DFT results

DFT (PBEsol) gives ErNbC2 (R-3m) an E$_f$ of -0.47 eV per atom.

PBE+D3(BJ) gives TiSSe (P6$_3$mc, no. 186) an E$_f$ of -1.14 eV per atom.

DFT (PBEsol) gives cubic barium hafnium sulfide an E$_f$ of -1.87 eV per atom.

DFT (PBEsol) gives Sn2S3Se (Imm2) an E$_f$ of -0.42 eV per atom.

DFT (PBE) gives Pb$_2$NbSnO$_6$ (P4/mmm, no. 123) an E$_f$ of -1.67 eV per atom.

PET-OMAD-S (machine-learned potential) gives InB$_5$P$_6$ (Cm, no. 8) an E$_f$ of -0.17 eV per atom.

DFT (PBEsol) predicts that cobalt monosilicide (Fm-3m, no. 225) has an E$_f$ of 0.02 eV per atom. In the lab, CoSi (P213) shows a formation enthalpy of -100 kJ/mol (298 K).

PBE+U gives Li$_2$FeBO$_4$ (Pc, no. 7) an E$_f$ of -2.33 eV per atom.

DFT (PBEsol) predicts that Sr$_7$CaZr$_8$O$_{24}$ (Pm-3m, no. 221) (remark: doubtful: it includes the strain energy of another functional's geometry) has an E$_f$ of -3.32 eV per atom.

PET-OMAD-S (machine-learned potential) gives HfTaC2 (P4/mmm) an E$_f$ of -0.89 eV per atom.

PET-OMAD-S (machine-learned potential) gives Sn$_2$SbI (P-6m2, no. 187) an E$_f$ of -0.20 eV per atom.

DFT-LDA predicts that monoclinic HfO2 (P21/c) (remark: doubtful: it includes the strain energy of another functional's geometry) has an E$_f$ of -3.99 eV per atom. When it is measured, the formation enthalpy is -1113 kJ/mol (monoclinic, 298 K).

r2SCAN meta-GGA gives strontium zincate (P4/mmm, no. 123) (remark: doubtful: it includes the strain energy of another functional's geometry) an E$_f$ of -1.96 eV per atom.

MACE-MPA-0 (machine-learned potential) gives magnesium metastannate (C2/m, no. 12) an E$_f$ of -2.19 eV per atom.

DFT (PBEsol) predicts that SnCd2F6 (Cmmm) (remark: doubtful: it includes the strain energy of another functional's geometry) has an E$_f$ of -2.15 eV per atom.

PET-MAD-S 1.6+D3(BJ) (machine-learned potential) gives 2H epsilon-gallium monoselenide an E$_f$ of -0.69 eV per atom. Measurements on it find a formation enthalpy of -159 kJ/mol (298 K).

r2SCAN meta-GGA gives Sr3LaTaAl3O12 (Amm2) (remark: doubtful: it includes the strain energy of another functional's geometry) an E$_f$ of -3.32 eV per atom.

r2SCAN+rVV10 gives Sn2Ge6Se5Te3 (Pm) (remark: doubtful: it includes the strain energy of another functional's geometry) an E$_f$ of -0.16 eV per atom.

MS2 predicts that Sc$_2$Ge$_2$Te$_5$ (P-3m1, no. 164) (remark: doubtful: it includes the strain energy of another functional's geometry) has an E$_f$ of -0.71 eV per atom.

rev-vdW-DF2 gives NbMoS$_3$Se (P3m1, no. 156) an E$_f$ of -1.03 eV per atom.

DFT (PBEsol) predicts that Cs$_4$HfPbCl$_{12}$ (R-3m, no. 166) has an E$_f$ of -1.77 eV per atom.

SevenNet-0 (machine-learned potential) gives tantalum dioxide fluoride (P4/mmm, no. 123) an E$_f$ of -2.92 eV per atom.

PW91 gives K$_{10}$N$_3$I (P-6m2, no. 187) an E$_f$ of -0.01 eV per atom.

DFT (PBEsol) gives Pb2HfSnO6 (Pmm2) an E$_f$ of -2.01 eV per atom.